Calculated properties

W-Cu-Pt compound W₂CuPt [Pmm2, no. 25] by GGA-PBEsol → DOS within ~0.2 eV of EF 0.522 states/eV per atom, ⟨vF⟩ 4.037 10⁵ m/s
calcium palladium cobalt antimonide (CaPdCoSb₂) [P4̄m2, no. 115] by optB88-vdW → calculated bandgap 0.0 eV
manganese cobalt boride (MnCoB₂) [Pmn2₁, no. 31] by MACE-MPA-0 (machine-learned potential) (remark: without LO-TO splitting) → highest Γ-point phonon frequency 703 cm⁻¹
La2ScAlO6 [C2/m], -1.5% biaxial strain in the (100) plane by MACE-MPA-0 (machine-learned potential) → volume 12 Å³ per atom
BaPbCuO3 [Imm2], at 2.5 GPa by PET-OMat-S (machine-learned potential) → volume 16 Å³ per atom
ordered In₁.₅Al₀.₅O₃ [R3, no. 146], biaxial ε∥ = -3.6%, (0001) plane by r²SCAN → volume 11 Å³ per atom
Nb-Al compound NbAl₅ [P6₃22, no. 182] by r²SCAN → formation enthalpy -0.2 eV per atom
iridium palladium silicide (IrPd₃Si₄) [Pm, no. 6] by MACE-MPA-0 (machine-learned potential) → formation enthalpy -0.6 eV per atom
La2LuFeO6 [P4/mmm], at 5 GPa by rVV10 → calculated bandgap 0.0 eV
zinc iron oxide (Zn₂FeO₆), 2D form by GGA-PBEsol → average nearest-neighbour interatomic distance 1.883 Å, vertical distance between the top and bottom atoms 1.922 Å, a 5.103 Å, average distance from the Zn site to its 6 nearest neighbors 2.011 Å
MgZn4O5 [Cm], +1% biaxial strain in the (100) plane by GGA-PBE → a 10.84 Å, unit-cell edge length b 3.309 Å, lattice constant c 8.080 Å, density 4.875 g/cm^3, average nearest-neighbour interatomic distance 2.001 Å, shortest O–X distance (X in the first shell) 1.989 Å
ordered PbZr₀.₅Ti₀.₅O₃ [R3m, no. 160], uniaxially strained by -2% along [0001] by GGA-PBEsol → reciprocal of the direction-averaged inverse hole effective mass 0.571 m₀, energy difference ΔE with respect to the unstrained lattice 3.012 meV/atom, axial stress under uniaxial loading (tensile positive) -3.377 GPa
InSc5Al2N8 [I-4m2] by GGA-PBEsol → reciprocal of the direction-averaged inverse hole effective mass 2.248 m₀
dimolybdenum nitride [R3̄m, no. 166], (0001) biaxial strain, ε∥ = -2.25%, ε⊥ = 0 by PW91 → calculated bandgap 0.0 eV; vs expt.: unstrained Mo2N (phase not stated): band gap = 0 eV (a metal, no gap)
elpasolite cesium sodium lanthanum chloride [Fm3̄m, no. 225] by GGA-PBEsol → volume 32 Å³ per atom
ordered Hf₀.₅Zr₀.₅Si₀.₅Ge₀.₅O₄ [I4̄m2, no. 119] by GGA-PBEsol → calculated bandgap 4.7 eV
Mn₂AsPS₆, 2D form, both in-plane lattice constants changed by +6% by DFT-LDA (remark: doubtful) → conduction band minimum below the vacuum level 5.8 eV
rock-salt PbTe [Fm-3m], +1% biaxial strain in the (001) plane by DFT-LDA → energy difference ΔE with respect to the unstrained lattice 2.715 meV/atom, mean in-plane stress (negative in compression) 1.325 GPa
Mo-Co compound MoCo₉ [P6̄m2, no. 187] by GGA-PBEsol → a 2.512 Å, lattice constant c 20.01 Å, density 9.508 g/cm^3, average nearest-neighbour interatomic distance 2.440 Å, shortest Co–X distance (X in the first shell) 2.429 Å, longest Co–X distance (X = first-shell neighbor) 2.623 Å
In2Hf2O7 [C2/m] by GGA-PBEsol → volume 15 Å³ per atom
titanium dioxide(B) [C2/m, no. 12] by GGA-PBE → lowest zone-centre optic mode frequency (negative when imaginary) 117.9 cm⁻¹, average ε∞ 6.101, directionally averaged long-wavelength refractive index 2.470; vs expt.: TiO2 (anatase, I41/amd): refractive index = 2.55 (in air); TiO2 (rutile, P42/mnm): electronic permittivity = 7.3 (square of refractive index)
Ni-Fe-Sn compound Ni₃Fe₃Sn₂ [P6̄m2, no. 187] by revTPSS → DOS within ~0.2 eV of EF 0.829 states/eV per atom, DOS spin polarization near EF -39.36 %, largest local spin magnetic moment μ_spin 2.305 Bohr magnetons
Zr₅SiN₈ [I4̄, no. 82] by PET-OMat-S (machine-learned potential) → formation enthalpy -1.4 eV per atom
WSiC₂ [P3m1, no. 156], under 16 GPa by GGA-PBEsol → DOS within ~0.4 eV of EF 0.317 states/eV per atom
calcium lead tin oxide (CaPbSn₂O₆) [Amm2, no. 38] by WC → calculated min. direct gap 1.802 eV
ordered Ga₀.₅Al₀.₅As₀.₅Sb₀.₅ [Pmm2, no. 25], uniaxially strained by -2.25% along [100] by GGA-PBEsol → longest Sb–X distance (X = first-shell neighbor) 2.630 Å, average Poisson strain 0.555 %
ScGaInAlO₆ [Cm, no. 8] by GGA-PBEsol → a 12.81 Å, unit-cell edge length b 3.171 Å, lattice constant c 5.945 Å, density 4.953 g/cm^3, average nearest-neighbour interatomic distance 1.866 Å, cell angle beta (conventional cell) 102.0 °
Co3Au3Sb2 [P4mm] by GGA-PBEsol → volume 16 Å³ per atom
zinc blende copper(I) chloride [F4̄3m, no. 216] by HSE → calculated bandgap 2.4 eV; vs expt.: band gap = 3.35 eV (bulk)
barium calcium tungstate [I4/m, no. 87], (110) biaxial strain, ε∥ = -4.5%, ε⊥ = 0 by rSCAN → calculated min. direct gap 3.193 eV; vs expt.: unstrained Ba2CaWO6 (I4/m): optical gap = 3.6 eV (at room temperature, from the onset of optical absorption)
fcc cobalt by GGA-PBEsol → a 3.460 Å, density 9.447 g/cm^3, average nearest-neighbour interatomic distance 2.447 Å; vs expt.: a = 3.561 Å (cubic), density = 8.65 g/cm³ (fcc (A1), 293 K)
copper zinc oxide (CuZn₃O₄) [Cm, no. 8] by MACE-MPA-0 (machine-learned potential) → bulk modulus B0 123 GPa